Computed values

[GGA-PBEsol] wolfram (W), -2.25% uniaxial strain along [111]: mean atomic volume = 15.5 A^3/atom [measured: unstrained W (Im-3m): volume = 15.85 Å³/atom (diffraction)]
[LDA] Ni6Se (R-3m): density of states N(E) averaged over approximately EF ± 0.2 eV = 1.194 states/eV per atom
[GGA-PBEsol] PbFe2ZrO6 (R32) (remark: doubtful): mean atomic volume = 10.8 A^3/atom
[rVV10] SnMo2Se8 (P-3m1): heat of formation = 0.00 eV atom⁻¹
[GGA-PBEsol] CaMgGa4 (P6/mmm): density of states N(E) averaged over approximately EF ± 0.2 eV = 0.390 states/eV per atom
[HSE06] BaBiCuSe3 (Cmcm): computed lowest direct bandgap = 2.183 eV
[r²SCAN] Fe2Pd8Pt (C2/m): mean atomic volume = 14.6 A^3/atom
[HSE06] dolomite-type MgCdC2O6 (R-3), -1.5% uniaxial strain along [11-20]: computed bandgap = 5.69 eV
[r²SCAN+rVV10] Ba2CoNaN (P4/mmm): heat of formation = -0.15 eV atom⁻¹
[GGA-PBEsol] Ba2SnGeO6 (P4/mmm): density of states N(E) averaged over approximately EF ± 0.2 eV = 0.150 states/eV per atom
[GGA-PBEsol] Cu2SiS3 (Cm): energy relative to the Cc ordering = 117.3 meV per atom
[LDA] FeCo2PtN (P4/mmm): mean atomic volume = 10.4 A^3/atom
[LDA] Ag2PdO2 (Immm), +1% biaxial strain in the (010) plane: lowest zone-center optical phonon frequency (negative if imaginary) = 29.13 cm-1
[r²SCAN] Ca2Ag2ZrSe4S (Cm): me* = 0.48 m₀
[HSE06] ScAuTe2 (R-3m) (remark: doubtful: it includes the strain energy of another functional's geometry): heat of formation = -0.71 eV atom⁻¹
[GGA-PBEsol] MnHg3Se4 (P-43m), spins alternating (001) planes: ρ = 7.339 g/cm³, mean NN distance = 2.547 Å